Calculations on CdGa2O4 (R3m, No. 160) with GFN1-xTB (tight binding) (remark: doubtful: the cell is unstable against strain in DFT) yield a C44 of 7.50 GPa, a Poisson's ratio (Voigt–Reuss–Hill average) of 0.396, a longitudinal wave velocity of the polycrystalline aggregate of 3.459 km/s, a S-wave velocity of the polycrystalline material of 1.437 km/s and a Debye temperature ΘD from the average sound velocity of 203.7 K. With PET-OMAD-S (machine-learned potential), we obtain for In2BP3 (P3m1, No. 156) a C44 of 29.35 GPa. With PET-OMat-S (machine-learned potential), we obtain for ordered Cd0.25Zn0.75S0.75Se0.25 (P3m1, No. 156) a C44 of 22.57 GPa. Calculations on GaB2N2P (P3m1, No. 156) (keeping the AlB2N2P lattice) with MACE-MPA-0 (machine-learned potential) yield a C44 of 86.89 GPa, a Poisson's ratio (Voigt–Reuss–Hill average) of 0.316, a longitudinal wave velocity of the polycrystalline aggregate of 8.827 km/s, a S-wave velocity of the polycrystalline material of 4.576 km/s and a Debye temperature ΘD from the average sound velocity of 722.5 K. Calculations on Hg3Zn5S8 (P3m1) with MACE-MPA-0 (machine-learned potential) yield a C44 of 21.10 GPa. Calculations on Fe3Co6GeSi2 (P-3m1, No. 164) with MACE-MPA-0 (machine-learned potential) yield a C44 of 68.57 GPa. Calculations on KGdSeTe (R3m) with MACE-MPA-0+D3(BJ) (machine-learned potential) yield a C44 of 22.02 GPa. Calculations on Hg6SSe5 (R3) (on the lattice of Cd6SSe5) with r2SCAN yield a C44 of 10.26 GPa, a Poisson's ratio (Voigt–Reuss–Hill average) of 0.396, a longitudinal wave velocity of the polycrystalline aggregate of 2.972 km/s, a S-wave velocity of the polycrystalline material of 1.235 km/s and a Debye temperature ΘD from the average sound velocity of 136.6 K. With PET-OMat-S (machine-learned potential), we obtain for CdSnPSb (R3m, No. 160) a C44 of 10.20 GPa. Calculations on NbSi7C8 (P3m1, No. 156) with SevenNet-0 (machine-learned potential) yield a C44 of 85.86 GPa, a Poisson's ratio (Voigt–Reuss–Hill average) of 0.280, a longitudinal wave velocity of the polycrystalline aggregate of 9.718 km/s, a S-wave velocity of the polycrystalline material of 5.375 km/s and a Debye temperature ΘD from the average sound velocity of 803.5 K. With GFN1-xTB (tight binding), we obtain for wurtzite BP (P63mc, No. 186) a C44 of 114.1 GPa. With PET-MAD-S 1.6 (machine-learned potential), we obtain for MgZn2S2Se (P3m1, No. 156) a C44 of 22.38 GPa. Calculations on In2GaPAs2 (P3m1, No. 156) with PBE yield a C44 of 26.67 GPa, a Poisson's ratio (Voigt–Reuss–Hill average) of 0.269, a theoretical Vickers hardness (Hv, empirical model) of 4.498 GPa, a longitudinal wave velocity of the polycrystalline aggregate of 4.345 km/s, a S-wave velocity of the polycrystalline material of 2.442 km/s and a Debye temperature ΘD from the average sound velocity of 271.0 K. Calculations on AuGaSn2O6 (R3, No. 146) with SevenNet-0 (machine-learned potential) yield a C44 of 10.77 GPa and a Poisson's ratio (Voigt–Reuss–Hill average) of 0.401. With PET-OMAD-S (machine-learned potential), we obtain for HgCd2SeTe2 (I-4m2, No. 119) a C44 of 18.51 GPa, a Poisson's ratio (Voigt–Reuss–Hill average) of 0.370, a longitudinal wave velocity of the polycrystalline aggregate of 3.028 km/s, a S-wave velocity of the polycrystalline material of 1.377 km/s and a Debye temperature ΘD from the average sound velocity of 145.2 K. With PET-OMAD-S (machine-learned potential), we obtain for WP (I41md) (on the lattice of TaP) (remark: doubtful: differences from other cells or methods may come from unequal k-meshes, smearings or other settings) a C44 of 82.28 GPa, a Poisson's ratio (Voigt–Reuss–Hill average) of 0.303, a longitudinal wave velocity of the polycrystalline aggregate of 4.873 km/s, a S-wave velocity of the polycrystalline material of 2.589 km/s and a Debye temperature ΘD from the average sound velocity of 345.8 K. Experimentally, unstrained WP (Pnma) has a Debye temperature of 472 K (single crystal, calorimetric, low-temperature specific heat). With LDA, we obtain for NiSe (F-43m, No. 216) (keeping the CuSe lattice) a C44 of 24.55 GPa, a maximum spin magnetic moment on a single atom of 0.000 μ_B, a Poisson's ratio (Voigt–Reuss–Hill average) of 0.368, a longitudinal wave velocity of the polycrystalline aggregate of 3.984 km/s, a S-wave velocity of the polycrystalline material of 1.820 km/s and a Debye temperature ΘD from the average sound velocity of 227.1 K. Calculations on ordered AlP0.875As0.125 (R3, No. 146) with MACE-MPA-0 (machine-learned potential) yield a C44 of 39.06 GPa, a Poisson's ratio (Voigt–Reuss–Hill average) of 0.289, a theoretical Vickers hardness (Hv, empirical model) of 6.011 GPa, a longitudinal wave velocity of the polycrystalline aggregate of 7.055 km/s, a S-wave velocity of the polycrystalline material of 3.846 km/s and a Debye temperature ΘD from the average sound velocity of 473.9 K. With PET-OMat-S (machine-learned potential), we obtain for GaB3N2P2 (P3m1, No. 156) a C44 of 121.1 GPa. Calculations on Fe (Fm-3m, No. 225) with PBE (remark: doubtful) yield a C44 of 246.9 GPa, a Poisson's ratio (Voigt–Reuss–Hill average) of 0.245, a longitudinal wave velocity of the polycrystalline aggregate of 7.591 km/s, a S-wave velocity of the polycrystalline material of 4.414 km/s and a Debye temperature ΘD from the average sound velocity of 669.9 K. Measurements on Fe (Im-3m) find a Poisson's ratio of 0.29 (Armco iron) and a longitudinal speed of sound of 5950 m/s (293 K). Measurements on Fe (phase not stated) find a transverse speed of sound of 3240 m/s (Armco iron (commercially pure)). Measurements on Fe (α, Im-3m) find a Debye temperature of 470 K (bulk). With PET-MAD-S 1.6 (machine-learned potential), we obtain for BAlP2 (P3m1, No. 156) a C44 of 59.74 GPa. With PBEsol, we obtain for YBa2NbO6 (P4/mmm) a C44 of 57.55 GPa. Calculations on PdNiIn2Sn4 (P-3m1, No. 164) with SevenNet-l3i5 (machine-learned potential) yield a C44 of 15.46 GPa, a Poisson's ratio (Voigt–Reuss–Hill average) of 0.399, a longitudinal wave velocity of the polycrystalline aggregate of 3.062 km/s, a S-wave velocity of the polycrystalline material of 1.254 km/s and a Debye temperature ΘD from the average sound velocity of 146.4 K. Calculations on ordered In0.5Ga0.25Al0.25N (P-42m, No. 111) with MACE-MPA-0 (machine-learned potential) yield a C44 of 85.03 GPa, a Poisson's ratio (Voigt–Reuss–Hill average) of 0.293, a theoretical Vickers hardness (Hv, empirical model) of 9.547 GPa, a longitudinal wave velocity of the polycrystalline aggregate of 6.021 km/s, a S-wave velocity of the polycrystalline material of 3.257 km/s and a Debye temperature ΘD from the average sound velocity of 456.6 K. Calculations on Ag2MnV3O8 (R3m, No. 160) with SevenNet-0 (machine-learned potential) (remark: not the ground state) yield a C44 of 7.38 GPa, a Poisson's ratio (Voigt–Reuss–Hill average) of 0.391, a longitudinal wave velocity of the polycrystalline aggregate of 4.203 km/s, a S-wave velocity of the polycrystalline material of 1.781 km/s and a Debye temperature ΘD from the average sound velocity of 257.1 K. Calculations on In3PAs2 (I-4m2, No. 119) with SevenNet-l3i5 (machine-learned potential) yield a C44 of 29.57 GPa, a Poisson's ratio (Voigt–Reuss–Hill average) of 0.287, a theoretical Vickers hardness (Hv, empirical model) of 3.758 GPa, a longitudinal wave velocity of the polycrystalline aggregate of 4.048 km/s, a S-wave velocity of the polycrystalline material of 2.213 km/s and a Debye temperature ΘD from the average sound velocity of 240.2 K. Calculations on ordered W0.25Mo0.75 (P4/mmm, No. 123) with EAM (force field) yield a C44 of 123.5 GPa, a Poisson's ratio (Voigt–Reuss–Hill average) of 0.306, a longitudinal wave velocity of the polycrystalline aggregate of 6.157 km/s, a S-wave velocity of the polycrystalline material of 3.258 km/s and a Debye temperature ΘD from the average sound velocity of 432.4 K. With PET-OMat-S+D3(BJ) (machine-learned potential), we obtain for Mg6SSe3Te2 (P3m1, No. 156) a C44 of 9.82 GPa, a Poisson's ratio (Voigt–Reuss–Hill average) of 0.378, a longitudinal wave velocity of the polycrystalline aggregate of 4.275 km/s, a S-wave velocity of the polycrystalline material of 1.891 km/s and a Debye temperature ΘD from the average sound velocity of 210.7 K. Calculations on InS (Fm-3m) with SCAN yield a C44 of 17.90 GPa. Calculations on gamma-InSe (R3m, No. 160) with LDA yield a C44 of 10.33 GPa. Calculations on Pb2SnSe3 (P-3m1, No. 164) (keeping the Pb2SnS3 lattice) with PBEsol (remark: doubtful) yield a C44 of 72.61 GPa, a Poisson's ratio (Voigt–Reuss–Hill average) of 0.306, a longitudinal wave velocity of the polycrystalline aggregate of 3.945 km/s, a S-wave velocity of the polycrystalline material of 2.084 km/s and a Debye temperature ΘD from the average sound velocity of 237.3 K. With MACE-MPA-0 (machine-learned potential), we obtain for IrNiSi4 (R-3m) a C44 of 43.00 GPa, a Poisson's ratio (Voigt–Reuss–Hill average) of 0.397, a longitudinal wave velocity of the polycrystalline aggregate of 5.639 km/s, a S-wave velocity of the polycrystalline material of 2.331 km/s and a Debye temperature ΘD from the average sound velocity of 321.3 K.